First-principles data

## 2H-InCuO<sub>2</sub> (space group P6<sub>3</sub>/mmc), biaxially strained by -1.6% in the (11-20) plane
PET-MAD-S 1.6+D3(BJ) (machine-learned potential) results
remark: without LO-TO splitting
highest optical phonon frequency at Γ: 754 cm-1
expt.: unstrained InCuO2 (3-layer polytype, R-3m): highest zone-centre phonon 678 cm⁻¹ (powder, Raman)

## ZrSe<sub>2</sub> (space group P4<sub>2</sub>/nmc)
MACE-MPA-0 (machine-learned potential) results
remark: without LO-TO splitting
highest optical phonon frequency at Γ: 200 cm-1

## NbHfC<sub>2</sub> (space group P4/mmm)
PET-OMAD-S (machine-learned potential) results
remark: without LO-TO splitting
highest optical phonon frequency at Γ: 605 cm-1

## Co3Fe (space group C2/m)
EAM (force field) results
remark: without LO-TO splitting
highest optical phonon frequency at Γ: 307 cm-1

## ScY<sub>2</sub>LaO<sub>6</sub> (space group R3)
MACE-MPA-0 (machine-learned potential) results
remark: without LO-TO splitting
highest optical phonon frequency at Γ: 587 cm-1

## B4NP2As (space group Amm2)
GFN1-xTB (tight binding) results
remark: without LO-TO splitting
highest optical phonon frequency at Γ: 892 cm-1

## hexagonal LiO, biaxially strained by -1.5% in the (0001) plane
DFT (PBEsol) results
remark: without LO-TO splitting
highest optical phonon frequency at Γ: 830 cm-1
expt.: unstrained LiO (P63/mmc): highest zone-centre phonon 788 cm⁻¹ (powder, Raman)

## La<sub>3</sub>BaAs<sub>3</sub>S (space group P-6m2)
MACE-MPA-0 (machine-learned potential) results
remark: without LO-TO splitting
highest optical phonon frequency at Γ: 241 cm-1

## Pb<sub>2</sub>STe (space group P3m1)
DFT (PBE) results
remark: without LO-TO splitting
highest optical phonon frequency at Γ: 190 cm-1

## TaCrO<sub>4</sub> (space group Cmmm), biaxially strained by -2% in the (001) plane
MACE-MPA-0 (machine-learned potential) results
remark: without LO-TO splitting
highest optical phonon frequency at Γ: 840 cm-1

## HgY (space group Pm-3m), biaxially strained by +1% in the (001) plane
PET-OMat-S (machine-learned potential) results
remark: without LO-TO splitting
highest optical phonon frequency at Γ: 88 cm-1

## WTe<sub>2</sub>, two-dimensional structure, ε<sub>yy</sub> = +1.6%, other strain components zero, y in-plane and ⊥ shortest lattice vector
DFT (PBE) results
remark: without LO-TO splitting
highest optical phonon frequency at Γ: 235 cm-1

## Ti<sub>3</sub>SnO<sub>8</sub> (space group Cmmm)
DFT (PBEsol) results
remark: without LO-TO splitting
highest optical phonon frequency at Γ: 776 cm-1

## SnPb (space group R-3m), biaxially strained by -1.5% in the (10-10) plane
DFT (PBE) results
remark: without LO-TO splitting
highest optical phonon frequency at Γ: 81 cm-1

## InAlO3 (space group I4/mcm)
MACE-MPA-0 (machine-learned potential) results
remark: without LO-TO splitting
highest optical phonon frequency at Γ: 818 cm-1

## CdMn (space group Pm-3m)
DFT (PBE) results
remark: not the ground state; without LO-TO splitting
highest optical phonon frequency at Γ: 174 cm-1